Computed values

strained cells' levels (r2SCAN, without spin-orbit coupling) predicts that Cd1 Mg3 Sb4 in P21 (temperature: 300, bands: hse06, carriers: electrons, doping: 19) has an electrons' deformation potential of 0.6 eV.

DFT-r2SCAN gives O13 Pb4 Sb1 Sn2 Ta1 in P21 (temperature: 300) a lattice thermal conductivity along c at 300 K by the Boltzmann equation in r2SCAN of 1.02 W/(m K).

DFT-r2SCAN gives Ba1 O5 Pd1 Sm2 in Pnma a volume of 15 Å³ per atom. As measured, Ba1 O5 Pd1 Sm2 (P4/mbm) has a volume of 14.52 Å³/atom (diffraction).

DFT-r2SCAN gives Co2 Ni1 Sb3 Y1 Zr2 in P3m1 a shear modulus of 76 GPa and a Young's modulus of 190 GPa.